Q: What does DFT-PBE give for A15 V3Pb (space group Pm-3n)?
A: The cell volume per atom is 15.8 Å3/atom.
Experiment gives it a volume of 15.04 Å³/atom (diffraction).

Q: What does SevenNet-0 (machine-learned potential) give for orthorhombic BaSrO2 (space group Imma) (P-1 site ordering)?
A: The formation energy per atom is -2.62 eV per atom.

Q: What does DFT-PBEsol give for monoclinic GeSi5N8 (space group Pm) (biaxial ε∥ = -2%, (010) plane)?
A: The orientationally averaged effective hole mass (harmonic average) is 1.006 m₀, the strain energy per atom is 14.61 meV atom⁻¹ and the average in-plane stress (tensile positive) is -10.81 GPa.

Q: What does PET-OMat-S (machine-learned potential) give for tetragonal silver bismuth diselenide (space group P4/mmm)?
A: The formation energy per atom is -0.16 eV per atom.
Measurements on AgBiSe2 (P-3m1) find a formation enthalpy of -94.1 kJ/mol (298 K, EMF).

Task: estimate the PET-OMat-S (machine-learned potential) result for a sheet of GaS (+2.4% biaxial strain in its plane).
Answer: lowest zone-center optical phonon frequency (negative if imaginary) 71.26 cm-1

Q: What does PET-OMat-S (machine-learned potential) give for CoAg3 (space group Pmm2) (+3% uniaxial strain along [100], other dimensions held)?
A: The strain energy per atom is 6.621 meV atom⁻¹ and the uniaxial tensile stress (negative in compression) is 4.128 GPa.

Q: What does DFT (LDA) give for a two-dimensional crystal of bismuth trisulfide?
A: The calculated Eg (direct) is 1.367 eV.

Task: estimate the DFT-HSE06 result for trigonal TiSi3O8 (space group P3m1).
Answer: calculated VBM–CBM gap 6.05 eV

Task: estimate the DFT-r2SCAN result for orthorhombic TiGeSi2O8 (space group Immm).
Answer: cell volume per atom 8.8 Å3/atom

Task: estimate the r2SCAN+rVV10 result for Ti2CO2 (space group I4/mmm).
Answer: lowest zone-center optical phonon frequency (negative if imaginary) -220.1 cm-1

Task: estimate the DFT-PBE result for monoclinic TiTa2NbC4 (space group P2/m) (uniaxially strained by +1.6% along [010]).
Answer: longest C bond length in the first coordination shell 2.244 Å and mean transverse normal strain -0.346 %

Task: estimate the DFT-PBE result for α-cristobalite silicon dioxide (space group P41212).
Answer: energy difference ΔE with respect to the P1 phase -40.46 meV atom⁻¹

Task: estimate the DFT-PBE result for a two-dimensional crystal of germanium(IV) selenide (lattice fixed to that of GeS2).
Answer: average distance from each atom to its closest neighbor 2.365 Å, out-of-plane distance between the outermost atoms 3.166 Å and average distance from the Se site to its 2 nearest neighbors 2.365 Å

Task: estimate the MACE-MPA-0+D3(BJ) (machine-learned potential) result for orthorhombic CaZn3O4 (space group Fmm2) (I-42m site ordering).
Answer: cell volume per atom 13.3 Å3/atom

Task: estimate the PBE+U result for Rb2CrW3O12 (space group C2/m).
Answer: formation energy per atom -2.25 eV per atom

Q: What does DFT-PBEsol give for AgAu (space group R-3m)?
A: The lattice parameter a is 2.866 Å, the c is 14.14 Å, the mass density is 15.10 g cm⁻³ and the average distance from each atom to its closest neighbor is 2.866 Å.

Task: estimate the MACE-MPA-0 (machine-learned potential) result for trigonal Mg2CdZnO4 (space group P3m1) (P3m1 site ordering, fraction of unlike pairs = 10%).
Answer: formation energy per atom -2.03 eV per atom

Task: estimate the DFT-PBEsol result for monoclinic InGa3Al2N6 (space group Pm) (uniaxially strained by +2% along [010]).
Answer: strain energy per atom 3.543 meV atom⁻¹ and uniaxial tensile stress (negative in compression) 4.884 GPa

Q: What does HSE06@PBE give for rock-salt BaS (space group Fm-3m)?
A: The calculated Eg (direct) is 3.246 eV.
Experiment gives it a smallest direct gap of 3.94 eV (NaCl structure, 2 K, at X).

Task: estimate the PBE+D3(BJ) result for Pb2ZnI6 (space group P3m1).
Answer: electron effective mass 0.58 m₀

Task: estimate the GW (G0W0 from PBE) result for orthorhombic scandium orthotantalate (space group Cmmm) (biaxial ε∥ = -2%, (100) plane).
Answer: calculated Eg (direct) 4.123 eV

Task: estimate the DFT-r2SCAN result for orthorhombic WAl (space group Cmme).
Answer: cell volume per atom 15.6 Å3/atom

Task: estimate the PBE+rVV10L result for tetragonal Ba2GaTaO6 (space group P4/mmm) (biaxial ε∥ = +2.4%, (100) plane).
Answer: cell volume per atom 14.1 Å3/atom

Q: What does DFT-r2SCAN give for La2YAlO6 (space group P-6m2) (remark: doubtful)?
A: The electron effective mass is 0.80 m₀.

Task: estimate the DFT (LDA) result for cubic manganese diselenide (space group Pa-3) (remark: not the ground state).
Answer: magnetic moment per atom 0.35 μB per atom
When MnSe2 (P-3m1) is measured, the saturation moment per atom is 1.3 μB (monolayer, film, approximate, MBE-grown on GaSe-seeded GaAs).

Q: What does DFT-PBE give for a two-dimensional crystal of bismuth trichloride (isotropic in-plane strain of -1.2%)?
A: The calculated Eg (direct) is 3.530 eV.

Task: estimate the DFT-PBEsol result for cubic calcium fluoride hydride (space group F-43m) (remark: doubtful).
Answer: electron effective mass 2.00 m₀

Q: What does r2SCAN+D3(BJ)-ATM give for Al5GaP6 (space group P31m) (+1.6% biaxial strain in the (0001) plane)?
A: The cell volume per atom is 20.8 Å3/atom.

Task: estimate the DFT-r2SCAN result for rhombohedral MnZrO3 (space group R-3).
Answer: formation energy per atom -3.01 eV per atom

Q: What does MACE-MPA-0 (machine-learned potential) give for orthorhombic Pb7C (space group Amm2) (remark: doubtful: it relaxed to a cell whose proportions differ from the given one's by over 8%; without LO-TO splitting)?
A: The highest Γ-point phonon frequency is 359 cm-1.

Task: estimate the DFT-PBE result for rhombohedral Li7Cu2N3 (space group R-3m).
Answer: G_VRH 41.08 GPa, Young's modulus E in the Hill approximation 102.6 GPa, elastic stiffness c11 114.8 GPa, elastic stiffness c12 30.07 GPa, elastic stiffness c13 21.46 GPa and elastic stiffness c33 272.4 GPa

Task: estimate the DFT-r2SCAN result for alpha-silver antimony disulfide (space group C2/c) (uniaxially strained by +1.5% along [001]).
Answer: electron effective mass 0.63 m₀